Calculated properties

Within r²SCAN, BaPd₂In [P6₃/mmc, #194] (remark: metallic, and in good metals electrons carry most of the heat) is found to have a bulk-to-shear modulus ratio of 2.60, a longitudinal sound velocity of 3.26 km s⁻¹, a transverse sound velocity of 1.64 km s⁻¹, an average acoustic velocity of 1.84 km s⁻¹, a characteristic Debye temperature Θ of 185 K and a minimum lattice contribution to the thermal conductivity of 0.41 W m-1 K-1.
ZrCoP [Pnma, #62] was studied in r²SCAN (remark: metallic, and in good metals electrons carry most of the heat), where its bulk-to-shear modulus ratio equals 1.66, its longitudinal sound velocity equals 7.14 km s⁻¹, its transverse sound velocity equals 4.12 km s⁻¹, its average acoustic velocity equals 4.58 km s⁻¹, its characteristic Debye temperature Θ equals 568 K and its minimum lattice contribution to the thermal conductivity equals 1.5 W m-1 K-1.
Sc₂SbO₂ [I4/mmm, #139] was studied in r²SCAN (remark: metallic, and in good metals electrons carry most of the heat), where its bulk-to-shear modulus ratio equals 2.59, its longitudinal sound velocity equals 5.33 km s⁻¹, its transverse sound velocity equals 2.69 km s⁻¹, its average acoustic velocity equals 3.02 km s⁻¹, its characteristic Debye temperature Θ equals 353 K and its minimum lattice contribution to the thermal conductivity equals 0.92 W m-1 K-1.
Within r²SCAN, FeCo₂ [P-3m1, #164] (remark: metallic, and in good metals electrons carry most of the heat) is found to have a bulk-to-shear modulus ratio of 2.00, a longitudinal sound velocity of 6.25 km s⁻¹, a transverse sound velocity of 3.42 km s⁻¹, an average acoustic velocity of 3.81 km s⁻¹, a characteristic Debye temperature Θ of 507 K and a minimum lattice contribution to the thermal conductivity of 1.5 W m-1 K-1.
SmPt₃B [P4mm, #99] was studied in r²SCAN (remark: metallic, and in good metals electrons carry most of the heat), where its bulk-to-shear modulus ratio equals 2.90, its longitudinal sound velocity equals 4.26 km s⁻¹, its transverse sound velocity equals 2.07 km s⁻¹, its average acoustic velocity equals 2.33 km s⁻¹, its characteristic Debye temperature Θ equals 274 K and its minimum lattice contribution to the thermal conductivity equals 0.73 W m-1 K-1.
SrIrCuSi2 [I-4m2] was studied in r²SCAN (remark: metallic, and in good metals electrons carry most of the heat), where its bulk-to-shear modulus ratio equals 1.79, its longitudinal sound velocity equals 4.74 km s⁻¹, its transverse sound velocity equals 2.69 km s⁻¹, its average acoustic velocity equals 2.99 km s⁻¹, its characteristic Debye temperature Θ equals 341 K and its minimum lattice contribution to the thermal conductivity equals 0.83 W m-1 K-1.
Within r²SCAN, neodymium metaborate (NdB₃O₆) [C2/c, #15] is found to have a bulk-to-shear modulus ratio of 2.31, a longitudinal sound velocity of 6.93 km s⁻¹, a transverse sound velocity of 3.63 km s⁻¹, an average acoustic velocity of 4.06 km s⁻¹, a characteristic Debye temperature Θ of 559 K and a minimum lattice contribution to the thermal conductivity of 1.7 W m-1 K-1.
Ni₅Zn₂Ge [I4/mmm, #139] was studied in r²SCAN (remark: metallic, and in good metals electrons carry most of the heat), where its bulk-to-shear modulus ratio equals 2.61, its longitudinal sound velocity equals 5.58 km s⁻¹, its transverse sound velocity equals 2.81 km s⁻¹, its average acoustic velocity equals 3.15 km s⁻¹, its characteristic Debye temperature Θ equals 418 K and its minimum lattice contribution to the thermal conductivity equals 1.2 W m-1 K-1.
Within r²SCAN+U+rVV10, beta-TiBr3 [P63/mcm] is found to have a bulk-to-shear modulus ratio of 1.61, a longitudinal sound velocity of 2.55 km s⁻¹, a transverse sound velocity of 1.48 km s⁻¹, an average acoustic velocity of 1.65 km s⁻¹, a characteristic Debye temperature Θ of 160 K and a minimum lattice contribution to the thermal conductivity of 0.33 W m-1 K-1.
Within r²SCAN, CsMgScF₆ [Imma, #74] is found to have a bulk-to-shear modulus ratio of 1.55, a longitudinal sound velocity of 5.12 km s⁻¹, a transverse sound velocity of 3.01 km s⁻¹, an average acoustic velocity of 3.34 km s⁻¹, a characteristic Debye temperature Θ of 392 K and a minimum lattice contribution to the thermal conductivity of 0.96 W m-1 K-1.
ScHfZnAl [P4mm, #99] was studied in r²SCAN (remark: metallic, and in good metals electrons carry most of the heat), where its bulk-to-shear modulus ratio equals 2.25, its longitudinal sound velocity equals 4.74 km s⁻¹, its transverse sound velocity equals 2.50 km s⁻¹, its average acoustic velocity equals 2.80 km s⁻¹, its characteristic Debye temperature Θ equals 316 K and its minimum lattice contribution to the thermal conductivity equals 0.78 W m-1 K-1.
Mg₅Zr₃ [P4/mmm, #123] was studied in r²SCAN (remark: metallic, and in good metals electrons carry most of the heat), where its bulk-to-shear modulus ratio equals 1.64, its longitudinal sound velocity equals 5.29 km s⁻¹, its transverse sound velocity equals 3.07 km s⁻¹, its average acoustic velocity equals 3.40 km s⁻¹, its characteristic Debye temperature Θ equals 358 K and its minimum lattice contribution to the thermal conductivity equals 0.79 W m-1 K-1.
Mn₂NiAl₃ [P4/mmm, #123] was studied in r²SCAN (remark: metallic, and in good metals electrons carry most of the heat), where its bulk-to-shear modulus ratio equals 1.33, its longitudinal sound velocity equals 6.28 km s⁻¹, its transverse sound velocity equals 3.85 km s⁻¹, its average acoustic velocity equals 4.25 km s⁻¹, its characteristic Debye temperature Θ equals 537 K and its minimum lattice contribution to the thermal conductivity equals 1.4 W m-1 K-1.
Within r²SCAN, Ti₆WSn [Amm2, #38] (remark: metallic, and in good metals electrons carry most of the heat) is found to have a bulk-to-shear modulus ratio of 2.66, a longitudinal sound velocity of 5.19 km s⁻¹, a transverse sound velocity of 2.60 km s⁻¹, an average acoustic velocity of 2.91 km s⁻¹, a characteristic Debye temperature Θ of 335 K and a minimum lattice contribution to the thermal conductivity of 0.86 W m-1 K-1.
Within r²SCAN, Zr₅IrZn₄ [P4/mmm, #123] (remark: metallic, and in good metals electrons carry most of the heat) is found to have a bulk-to-shear modulus ratio of 3.05, a longitudinal sound velocity of 4.70 km s⁻¹, a transverse sound velocity of 2.24 km s⁻¹, an average acoustic velocity of 2.52 km s⁻¹, a characteristic Debye temperature Θ of 286 K and a minimum lattice contribution to the thermal conductivity of 0.74 W m-1 K-1.
Experimentally, IrTe2 (C2/m) has a Debye temperature of 240 K (polycrystal, calorimetric, low-temperature specific heat). Within r²SCAN, pyrite iridium ditelluride (remark: metallic, and in good metals electrons carry most of the heat) is found to have a bulk-to-shear modulus ratio of 1.97, a longitudinal sound velocity of 4.33 km s⁻¹, a transverse sound velocity of 2.38 km s⁻¹, an average acoustic velocity of 2.65 km s⁻¹, a characteristic Debye temperature Θ of 278 K and a minimum lattice contribution to the thermal conductivity of 0.63 W m-1 K-1.